Computed values

We ran LAK on NbN (Fm-3m) and found that its theoretical energy band gap is 0.00 eV. Measurements on it find a band gap of 0 eV (a metal, no gap).